Computed values

In experiments on RuSc (Pm-3m), the density is 7.4 g/cm³ (B2) and a = 3.203 Å (experimental lattice constant quoted from earlier work). PBEsol predicts that CsCl-type RuSc has a ρ of 7.620 g/cm³, a mean nearest-neighbor separation of 2.744 angstrom, an a of 3.169 angstrom and a ⟨d<sub>NN</sub>⟩ (Ru site, 8-fold coordination) of 2.744 angstrom. HSEsol gives O<sub>6</sub>PbSr<sub>2</sub>Ti (No. 123) a calculated minimum vertical band gap of 1.959 eV. MEAM (force field) gives Co<sub>2</sub>FeMnNi<sub>4</sub> (No. 25) (+1% uniaxial deformation along [001], cell otherwise fixed) an E<sub>strained</sub> − E<sub>unstrained</sub> of 0.935 meV per atom and a uniaxial normal stress (compression negative) of 2.635 GPa. PBEsol predicts that CaCl<sub>5</sub>Ti (No. 15) (-0.75% strain applied along the [001] axis) has an a of 10.90 angstrom, a b of 7.809 angstrom, a c of 9.183 angstrom, a ρ of 2.461 g/cm³, a mean nearest-neighbor separation of 2.427 angstrom and a smallest first-neighbour distance of titanium of 2.338 angstrom. LDA predicts that Li<sub>2</sub>MgNb<sub>2</sub>O<sub>7</sub> (No. 139) has a V/N of 11.1 Å³ per atom. PBEsol gives Ti2CN (R-3m) (+1.5% biaxial strain in the (0001) plane) a N(E) within ~0.2 eV of E<sub>F</sub> of 0.312 states/eV per atom and a ⟨v<sub>F</sub>⟩ of 6.192 10⁵ m/s. CHGNet 0.3.0 (machine-learned potential) predicts that O<sub>8</sub>Si<sub>2</sub>WZr (No. 6) has a V/N of 10.3 Å³ per atom. PBE gives C<sub>4</sub>HfTa<sub>3</sub> (No. 12) (-2% equibiaxial strain in (100)) a N(E) within ~0.2 eV of E<sub>F</sub> of 0.273 states/eV per atom. Experiment gives HfNi2 (Fd-3m) a volume of 13.72 Å³/atom (diffraction). LDA predicts that C15 HfNi<sub>2</sub> has a V/N of 12.8 Å³ per atom. PBE predicts that MnPtAs (F-43m) has a V/N of 18.1 Å³ per atom. PBE gives BaO (P4/nmm) (remark: doubtful) an energy relative to the rock-salt phase of 109.7 meV per atom. PBE predicts that ordered Mg<sub>0.25</sub>Zn<sub>0.75</sub>S (No. 8) has a ⟨d<sub>NN</sub>⟩ (S site, 4-fold coordination) of 2.387 angstrom. PBEsol gives Au<sub>4</sub>InSb (No. 5) a N(E) within ~0.2 eV of E<sub>F</sub> of 0.397 states/eV per atom. r²SCAN+rVV10 predicts that BiGaGe<sub>2</sub>S<sub>5</sub> (No. 156) has a ρ of 4.816 g/cm³, a mean nearest-neighbor separation of 2.514 angstrom, an a of 3.669 angstrom, a c of 17.28 angstrom and an average S-site bond length (first coordination sphere) of 2.716 angstrom. MACE-MPA-0 (machine-learned potential) gives Ba<sub>2</sub>FeNbO<sub>6</sub> (No. 123) (remark: not the ground state) a V/N of 14.0 Å³ per atom. SCAN gives anatase TiO2 (I41/amd) (-2% uniaxial strain along [110]) an E<sub>strained</sub> − E<sub>unstrained</sub> of 2.869 meV per atom and a uniaxial normal stress (compression negative) of -3.529 GPa. In experiments on unstrained CdF6Sn (R-3), the volume is 15.06 Å³/atom (diffraction). PBE gives CdF<sub>6</sub>Sn (No. 148) (+1.5% equibiaxial strain in (0001)) a V/N of 17.3 Å³ per atom. PBE+D3(BJ) gives W4S5Se3 (P3m1) (-2% biaxial strain in the (0001) plane) a perpendicular strain ε<sub>⊥</sub> along the (0001) normal of 0.701 %. Measurements on unstrained AsTb (rock salt) find an ordered moment of 7.7 μB (for Tb). r2SCAN predicts that AsTb (No. 139) (keeping the TbP lattice) has a max. atomic spin moment m<sub>s</sub> of 5.825 Bohr magnetons. PBE+D3(BJ) predicts that HfS<sub>4</sub>V (No. 187) (ferromagnetic) has a magnetic moment of 0.13 Bohr magnetons per atom. MACE-MPA-0 (machine-learned potential) predicts that CuIO3 (P63) (remark: doubtful: it relaxed to a cell whose proportions differ from the given one's by over 8%) has a compression modulus of 27 GPa. PBE predicts that CuNi (No. 141) has a V/N of 11.3 Å³ per atom. r2SCAN gives Cd3ZnSe2Te2 (P3m1) a lowest Γ-point phonon frequency excluding acoustic modes (imaginary reported as negative) of 23.05 cm⁻¹. PET-OMat-S (machine-learned potential) predicts that GaN<sub>5</sub>Sc<sub>3</sub>Y (No. 8) has an E<sub>f</sub> of -1.48 eV/atom.